Computed values

formula	symmetry	system	observed	method	result
ThSn2O4	I4/mmm	-	-	r2SCAN+rVV10	V/N 16.4 A^3/atom
Co$_3$GeAs$_2$	P$\bar{6}$2m	-	-	r²SCAN	magnetization M 0.00 μ_B/atom
CaScBO$_4$	Pnma	-	-	r²SCAN	density ρ 3.34 g/cc; ΔE vs. competing phases 80 meV atom⁻¹; cohesive energy per atom 6.66 eV atom⁻¹
MgGeS$_2$	R$\bar{3}$m	-	-	DD-RSH-CAM with spin-orbit coupling	computed minimum direct energy gap less the fundamental gap with the dielectric-dependent range-separated hybrid DD-RSH-CAM 0.28 eV
InS	Cm	-	InS (Pnnm): formation enthalpy = -33 kcal/mol (298 K)	PBEsol	formation energy per atom -0.51 eV atom⁻¹
Ca2LaGa3ZrSi2O14	C2	-	-	HSE06	formation energy per atom -2.87 eV atom⁻¹
Fe3CoAs8	P2/m	-	-	r²SCAN	V/N 15.2 A^3/atom
calcite-type ScBO$_3$	R$\bar{3}$c	-	density = 3.45 g/cm³ (calcite type)	HSEsol	computed minimum direct energy gap 6.33 eV; density ρ 3.52 g/cc; ΔE vs. competing phases 10 meV atom⁻¹
Ni$_3$IrGe$_4$(012) slab	P2$_1$/m	-	-	learned potential, on a structure that it relaxed and DFT didn't	E$_{ads}$(H) from an ML potential on its own relaxed geometry without DFT relaxation -0.33 eV; E$_{ads}$(S) from an ML potential on its own relaxed geometry without DFT relaxation -1.03 eV; E$_{ads}$(H) − E$_{ads}$(S) from an MLIP (MLIP-relaxed structure, no DFT relaxation) 0.70 eV
Mg$_2$Ni$_2$Ta$_2$O$_9$	P$\bar{3}$c1	-	-	r2SCANh	V/N 10.6 A^3/atom
KCuAu4	Cmmm	(041) surface	-	r²SCAN	E$_{surf}$ 0.78 J/m2
Pr$_2$SeS$_2$	Pnma	-	-	the study of doping limits (r2SCAN+rVV10, against HSE06's band edges)	n-type doping limit below the conduction band minimum -1.60 eV; E$_F$ − E$_V$ at the p-type doping limit -0.18 eV
Cu$_3$VO$_4$	I$\bar{4}$2m	-	optical gap = 1.17 eV (roughly, at an unstated temperature, by diffuse reflectance, on a powder)	PBE0	computed minimum direct energy gap 2.72 eV; density ρ 5.36 g/cc
Sr$_2$GeNbO$_6$	Fm$\bar{3}$m	-	-	r²SCAN	largest local moment 0.43 μB; magnetization 0.00 T
LiZn4AlSi6S6	Cmc21	-	-	PBEsol	shear elastic modulus 35 GPa; Young's modulus 90 GPa
K3Yb2(PO4)3	Ia-3d	-	-	r²SCAN	V/N 13.3 A^3/atom
xenotime-type HoAsO$_4$	-	ion: H, by: interstitial, directions: 3	-	HSE06 (on a learned potential's structures, which DFT didn't relax again where its forces were small, with any size correction from that potential's own relaxations, and in HSE06's lattice)	HSE06 3D percolation barrier for interstitial H migration 0.49 eV
V$_5$B$_6$	I4$_1$/amd	-	-	r²SCAN	incompressibility 292 GPa
ordered BeSn$_{0.5}$Si$_{0.5}$N$_2$	Pc	-	-	r²SCAN	computed bandgap 3.44 eV
Sc$_2$ZrN$_3$(110) slab	I4/mmm	slab: large	-	r²SCAN	hydrogen adsorption energy calculated with the r²SCAN functional -0.07 eV
ZnNiSnO$_4$	Imma	-	-	r2SCAN+U	density ρ 6.39 g/cc; ΔE vs. competing phases 7 meV atom⁻¹
NaAuIn3Pb	Pmma	-	-	r²SCAN	magnetization M 0.00 μ_B/atom
PdTe$_3$	R$\bar{3}$m	-	-	r²SCAN	formation energy per atom -0.18 eV atom⁻¹
Rh$_2$Si$_3$Te$_3$	R$\bar{3}$	-	-	r2SCAN+rVV10	incompressibility 109 GPa